DFT results

rhombohedral In2O3, -3% [1-100] uniaxial strain; EV93 (remark: doubtful); harmonic average of the effective mass of holes over crystal directions 1.502 mₑ
TlLaTe2 (R-3m); optB88-vdW; lowest ω_opt(Γ) (< 0 if imaginary) 42.29 cm-1
Hf4MnFe3 (P4/mmm); PBEsol+DMFT; long-time d-shell moment in the paramagnet (maximum over sites) 0.628 μ_B; max. instantaneous d moment 1.950 μ_B; m*/m_band 1.505
PdTeI2 (P2_1/m), [100]–[010] shear strain: +1.5%; DFT-LDA; E_strain 0.410 meV per atom; shearing stress (τ) 0.303 GPa
AlLiMg2Te4 (I-42m); SevenNet-0 (machine-learned potential); G_H 12.27 GPa; isotropic Young's modulus in the Voigt–Reuss–Hill (VRH) scheme 32.39 GPa; elastic constant C11 40.18 GPa; elastic constant C12 22.03 GPa; elastic constant C13 26.04 GPa; elastic constant C33 43.13 GPa
Ni3Pt2Mo3Mn2 (P4/mmm); PBEsol+DMFT; long-time d-shell moment in the paramagnet (maximum over sites) 3.547 μ_B; max. instantaneous d moment 3.706 μ_B
HfTe (P-6m2); SCAN; mean density of states in a window of roughly ±0.2 eV centred on E_F 0.113 states/eV per atom
ScPb2O3F (P4/nmm); DFT (PBEsol) (remark: without LO-TO splitting); highest phonon wavenumber at q = 0 (without LO–TO splitting) 565 cm-1
N (C2/m); r2SCAN+D3(BJ) (remark: doubtful); harmonic average of the effective mass of holes over crystal directions 5.704 mₑ
Sc2TaNbN4O2 (Pm); MACE-MPA-0 (machine-learned potential) (remark: without LO-TO splitting); highest phonon wavenumber at q = 0 (without LO–TO splitting) 730 cm-1
Sc2AgLiSe4 (I-4); hybrid DFT (HSE06); calculated direct gap E_g,dir 3.253 eV; G_H 9.60 GPa; isotropic Young's modulus in the Voigt–Reuss–Hill (VRH) scheme 26.57 GPa; elastic constant C11 44.92 GPa; elastic constant C12 32.51 GPa; elastic constant C13 35.15 GPa
L12 Pd3Ti; DFT (PBEsol); volume 14 A^3/atom; vs lab value: volume = 13.94 Å³/atom (diffraction)
Al5Co2Ta (I4/mmm); EAM (force field) (remark: doubtful: it relaxed to a cell whose proportions differ from the given one's by over 8%); volume 15 A^3/atom
CoVGe (P6_3mc); PET-OMat-S (machine-learned potential); Debye characteristic temperature from elastic data 351.4 K
CrSrLi2O4 (I-42m); DFT (PBEsol); G_H 40.02 GPa; isotropic Young's modulus in the Voigt–Reuss–Hill (VRH) scheme 104.3 GPa; elastic constant C11 177.3 GPa; elastic constant C12 59.03 GPa; elastic constant C13 56.92 GPa; elastic constant C33 114.7 GPa
Sn2Cu3Co3 (Amm2); DFT (PBEsol); cell parameter a 4.226 Å; cell length b 5.339 Å; cell length c 9.153 Å; theoretical density 9.728 g/cm^3; average nearest-neighbour interatomic distance 2.537 Å